DFT results

Task: estimate the DFT (r2SCAN) result for Ti9Sc4C11 (C2/m).
Answer: V/N 11.8 Å^3/atom

Q: What does r2SCAN+D4 give for CuAsO3 (R-3)?
A: The V/N is 10.3 Å^3/atom.

Q: What does r2SCAN+U give for VTiO3 (R-3)?
A: The V/N is 10.5 Å^3/atom.

Q: What does DFT (r2SCAN) give for Ag20Co27Ge25Si (P-62m)?
A: The V/N is 14.6 Å^3/atom.

Q: What does DFT (r2SCAN) give for HfMn2N (P4/nmm)?
A: The V/N is 12.9 Å^3/atom.

Task: estimate the DFT (r2SCAN) result for Tb2Ir3Si (P63/mmc).
Answer: V/N 17.3 Å^3/atom

Q: What does DFT (r2SCAN) give for MgZr3C2N2 (I4/mmm)?
A: The V/N is 12.3 Å^3/atom.

Q: What does r2SCAN+rVV10 give for Na2ScSbTe4 (P2/m)?
A: The V/N is 29.8 Å^3/atom.

Task: estimate the DFT (r2SCAN) result for Pd2LaCa (Pmc21).
Answer: V/N 24.4 Å^3/atom

Q: What does hybrid DFT (HSE06) give for Th2CN4 (P-3m1)?
A: The V/N is 16.3 Å^3/atom.

Q: What does DFT (r2SCAN) give for NpTl2O4 (I4/mmm)?
A: The V/N is 18.6 Å^3/atom.

Task: estimate the DFT (r2SCAN) result for CsGaSe2-mC64 (C2/c).
Answer: V/N 32.4 Å^3/atom

Task: estimate the DFT (r2SCAN) result for Ir2Os7Mo6N3 (P-62m).
Answer: V/N 12.9 Å^3/atom

Q: What does DFT (r2SCAN) give for PoO2 (Pbca)?
A: The V/N is 15.1 Å^3/atom.
In experiments on PoO2 (Fm-3m), the volume is 14.93 Å³/atom (diffraction).

Q: What does DFT (r2SCAN) give for PtIr (P4/nmm)?
A: The V/N is 14.8 Å^3/atom.

Q: What does DFT (r2SCAN) give for Ta3Ti13N16 (Pm-3m)?
A: The V/N is 9.7 Å^3/atom.

Task: estimate the DFT (r2SCAN) result for PtNa4O5 (I4/m).
Answer: V/N 12.0 Å^3/atom

Q: What does r2SCAN+rVV10 give for Hf2CI2 (P-3c1)?
A: The V/N is 22.8 Å^3/atom.

Task: estimate the DFT (r2SCAN) result for ThPtIn (P-62m).
Answer: V/N 23.3 Å^3/atom

Q: What does DFT (r2SCAN) give for SnCu2BaS4 (I222)?
A: The V/N is 24.4 Å^3/atom.

Task: estimate the DFT (r2SCAN) result for Pt2Si3 (R3m).
Answer: V/N 15.9 Å^3/atom

Task: estimate the hybrid DFT (HSE06) result for Mn15CuSe15At (Cm).
Answer: V/N 26.1 Å^3/atom

Q: What does DFT (r2SCAN) give for Mo7TaGdCa7Sr8Ba8O48 (P1)?
A: The V/N is 14.4 Å^3/atom.

Task: estimate the DFT-PBEsol result for Pt3Mo (C2/m).
Answer: V/N 14.9 Å^3/atom

Task: estimate the r2SCAN+U result for Cu3B7O12 (F-43c).
Answer: V/N 10.7 Å^3/atom

Q: What does DFT (r2SCAN) give for RhAlLa2O6 (P21/c)?
A: The V/N is 11.7 Å^3/atom.

Q: What does DFT (r2SCAN) give for PdAlO4 (Cmmm)?
A: The V/N is 9.8 Å^3/atom.

Task: estimate the r2SCAN+rVV10 result for Cd3Bi2OF10 (Pm).
Answer: V/N 13.5 Å^3/atom

Q: What does DFT (r2SCAN) give for Ti2B2C (R-3m)?
A: The V/N is 9.2 Å^3/atom.

Q: What does hybrid DFT (HSE06) give for HfPd2Ba4O8 (Cmmm)?
A: The V/N is 17.1 Å^3/atom.

Task: estimate the DFT (r2SCAN) result for Ca4LaPd3 (I4/mcm).
Answer: V/N 26.7 Å^3/atom

Q: What does r2SCAN+rVV10 give for MoNbIrO6 (P42nm)?
A: The V/N is 11.1 Å^3/atom.